Computed values

optB88-vdW run on Fe-Ga-Al-Zn compound Fe₈Ga₂AlZn (P1̄) finished: net magnetization = 1.5 μB/atom
HSE06 hybrid DFT run on LaCoNiP2 (I-4m2), +1% biaxial strain in the (001) plane finished: net magnetization = 0.4 μB/atom
HSE06 hybrid DFT run on Pt7Ni2 (P-31m), at 5 GPa finished: net magnetization = 0.5 μB/atom
HSE06 hybrid DFT run on iron nickel antimonide FeNiSb (P6̄2m) (remark: not the ground state) finished: net magnetization = 1.0 μB/atom; vs measured: FeNiSb (C1_b half-Heusler, F-43m): saturation moment per atom 0.787 μB
r2SCANh run on CrCl3 (R-3c) finished: net magnetization = 0.0 μB/atom; vs measured: CrCl3 (rhombohedral low-temperature phase, R-3): saturation moment per atom 0.75 μB (in a saturating field, 2 K, magnetization)
LDA+U run on lithium manganese gallium oxide LiMn₂GaO₄ (I4̄2m) (remark: not the ground state) finished: net magnetization = 1.2 μB/atom
mBEEF run on Fe-Co-Ga compound FeCo₂Ga (Fm3̄m), (001) in-plane biaxial strain of +2.4% finished: net magnetization = 1.3 μB/atom; vs measured: unstrained FeCo2Ga (Fm-3m): saturation moment per atom 1.292 μB
r2SCAN-L run on Co-Rh-Al compound Co₂RhAl (P4/mmm) finished: net magnetization = 0.9 μB/atom
rVV10 run on NiC2N2SeS (Cm), +1.5% uniaxial strain along [010] finished: net magnetization = 0.3 μB/atom
vdW-DF-cx run on cobalt chromium sulfide Co₂CrS₄ (P4̄2m) finished: net magnetization = 0.2 μB/atom
DFT-LDA run on PtNi (R-3m), +1% biaxial strain in the (11-20) plane, other dimensions held finished: net magnetization = 0.5 μB/atom; vs measured: unstrained PtNi (disordered, Fm-3m): saturation moment per atom 0.25 μB (disordered, vibrating sample magnetometer)
AM05 run on titanium niobium oxide TiNbO₄ (I4̄m2) finished: net magnetization = 0.1 μB/atom
r2SCAN meta-GGA run on Ti-Cu compound Ti₃Cu₄ (I4/mmm), (001) in-plane biaxial strain of +2% finished: net magnetization = 0.1 μB/atom
HISS run on Zn₂Fe₂OTe₃ (C222) (remark: doubtful: it relaxed to a cell whose proportions differ from the given one's by over 8%) finished: net magnetization = 0.0 μB/atom
HISS run on oxygen (P4₂/mnm), at p = 4.5 GPa finished: net magnetization = 1.0 μB/atom
WC run on nickel niobate (C2/m) finished: net magnetization = 0.2 μB/atom